First-principles data

CoCs3F6 (No. 225); r²SCAN; shear modulus μ: 12 GPa; Young's modulus E: 33 GPa
ordered CsAuSe0.5S0.5 (No. 38); r²SCAN; mass density: 6.02 g/cm^3; energy relative to competing phases: 1 meV atom⁻¹; E_coh per atom: 3.18 eV/atom
CaTa2O6 (Pmc21); r²SCAN; bulk modulus: 133 GPa
Ba2Zn3As2O2 (I4/mmm); r²SCAN; shear modulus μ: 43 GPa; Young's modulus E: 108 GPa
Co3La (No. 194); r²SCAN; volume per atom: 18.1 Å3/atom
CsScS2O8 (No. 147); r²SCAN; formation energy per atom: -2.23 eV/atom; vs experiment: CsScS2O8 (trigonal, anhydrous alum type, P321): formation enthalpy = -619.4 kcal/mol (298 K, solution calorimetry)
AgMn3O6 (P2/m); r²SCAN+U; mass density: 4.84 g/cm^3; energy relative to competing phases: 69 meV atom⁻¹
AlCu4K4F15 (No. 6); r²SCAN; calculated band-gap energy: 1.20 eV
NiNa3SbO5 (No. 12); r²SCAN; volume per atom: 11.2 Å3/atom
silver chromium diselenide (No. 160); GGA-PBE; formation energy per atom: -0.36 eV/atom
ordered NiTe0.5Se1.5 (No. 4); r²SCAN; volume per atom: 19.4 Å3/atom
FeMgCsF6 (No. 74); r²SCAN+U; calculated min. direct gap: 3.80 eV
Ru2B (No. 58); GGA-PBE; volume per atom: 11.9 Å3/atom
chalcopyrite silver thioaluminate; HSE; volume per atom: 21.4 Å3/atom; vs experiment: volume = 20.80 Å³/atom (diffraction)
AgTmTe2 (No. 156), gap: HSE06, wavelength: 589, thickness: 500; PBE with independent particles and HSE06's gap, where absorption reaches 1 per μm (remark: by direct transitions alone, 0.87 eV above the indirect gap); optical absorption edge taken at α = 1 μm⁻¹: 2.60 eV
RuMnO4 (No. 65); r²SCAN+U; mass density: 6.07 g/cm^3; energy relative to competing phases: 9 meV atom⁻¹; total density of states (TDOS) at E_F: 0.26 per eV per atom
CaSb2Br2 (No. 166); r²SCAN+rVV10; volume per atom: 34.2 Å3/atom
CdI2-type magnesium diiodide (No. 164); HSE06+D3; volume per atom: 32.3 Å3/atom; vs experiment: volume = 34.18 Å³/atom (150 K, diffraction)
scandium(III) fluoride (No. 227); r²SCAN; bulk modulus: 50 GPa; vs experiment: ScF3 (Pm-3m): bulk modulus = 60 GPa (powder, high-pressure diffraction in silicone oil)
Pd7CrC (No. 107); GGA-PBE; mass density: 10.35 g/cm^3; energy relative to competing phases: 110 meV atom⁻¹; E_coh per atom: 4.15 eV/atom; total density of states (TDOS) at E_F: 0.77 per eV per atom
YLiS2 (No. 19); r²SCAN; volume per atom: 20.5 Å3/atom
Ni3Sb4O6F6 (No. 217); r²SCAN; volume per atom: 13.9 Å3/atom; vs experiment: volume = 13.87 Å³/atom (293 K, diffraction)
lead fluoride iodide (No. 129); r²SCAN+rVV10; shear modulus μ: 15 GPa; Young's modulus E: 37 GPa
MoRuCl6 (No. 5); r²SCAN+U+rVV10; mass density: 3.63 g/cm^3; energy relative to competing phases: 17 meV atom⁻¹
Ta4NbB5 (Cmcm); GGA-PBE; net spin moment: 0.00 μ_B/atom
MnTlLiO3 (No. 2); the learned potential PET-OMATPES, at its own relaxed structure and not DFT's; V (MLIP-relaxed): 13.57 Å3/atom; ΔE_f (MLIP-only relaxation): -1.686 eV/atom; energy above the convex hull after relaxation with a machine-learned potential alone: 120 meV atom⁻¹
NiV2B6 (No. 191); r²SCAN; formation energy per atom: -0.42 eV/atom
thallium antimony ditelluride (No. 166); r²SCAN+rVV10; mass density: 7.25 g/cm^3; energy relative to competing phases: -21 meV atom⁻¹; E_coh per atom: 2.78 eV/atom; vs experiment: density = 7.26 g/cm³
AgKTe (No. 129); r²SCAN; volume per atom: 30.6 Å3/atom
TlBI4 (No. 82); HSE; calculated band-gap energy: 3.43 eV
Zr2Ba3S7 (No. 63); r²SCAN+rVV10; formation energy per atom: -2.21 eV/atom
MgLiAs (No. 216); r²SCAN; formation energy per atom: -0.89 eV/atom